First-principles data

[DFT-PBE] DyNbS4 (I-4m2, tetragonal), external pressure of 3 GPa: spin polarization ratio near the Fermi energy = -96.68 %, largest local magnetic moment (spin contribution) = 4.880 μB
[PBE+D3(BJ)] SnPt2Se6 (P-3m1), -0.8% uniaxial strain along [1-100]: mean atomic volume = 22 Å3/atom
[DFT-PBE] LaCuNCl (R3m, rhombohedral), external pressure of 1.5 GPa: relative change in volume ΔV/V0 = -2.343 %
[DFT-PBEsol] Mg2SSe (R3m, rhombohedral): mean atomic volume = 24 Å3/atom
[DFT-PBEsol] SnSi2O6 (C222, orthorhombic), lattice parameters set to GeSi2O6 values (remark: doubtful): hole effective mass (harmonic mean over directions) = 2.074 m₀
[DFT-r2SCAN] GeSi5C2 (Pmm2, orthorhombic): theoretical energy gap = 0.0 eV
[rev-vdW-DF2] SnCd3Br8 (P-6m2, hexagonal): electron effective mass = 0.36 m₀
[DFT-PBEsol] Zr2Si4CGe5 (P3m1, trigonal): DOS within ~0.4 eV of EF = 0.597 states/eV per atom
[DFT-PBE] WMoN2 (P-3m1, trigonal), -3% strain applied along the [1-100] axis: DOS within ~0.2 eV of EF = 0.464 states/eV per atom, average band velocity magnitude at EF = 7.059 10⁵ m/s, energy relative to the unstrained structure = 14.96 meV per atom, uniaxial normal stress (compression negative) = -15.93 GPa
[DFT (LDA)] ZrCoP (F-43m, cubic): B0 = 195 GPa
[DFT-PBE] CoNiZnSn (P4mm, tetragonal): total magnetic moment per atom = 0.2 μB/atom
[vdW-DF-cx] AgTaS3 (R3c, rhombohedral): mean atomic volume = 20 Å3/atom [experiment: AgTaS3 (Cmc21): volume 18.39 Å³/atom (diffraction)]
[HSE03] WMoO6, sheet (remark: doubtful): ionisation energy = 8.8 eV
[DFT-r2SCAN] B1 InSb, (001)-plane biaxial strain: +0.5%: mean atomic volume = 28 Å3/atom [experiment: unstrained InSb (F-43m): volume 33.98 Å³/atom (diffraction)]
[DFT-PBE] Ti2Fe4SnC (P4/mmm): theoretical energy gap = 0.0 eV
[PBE+D3(BJ)] HfSnS4 (P-3m1), at 0.5 GPa (remark: without LO-TO splitting): highest Γ-point phonon frequency = 358 cm⁻¹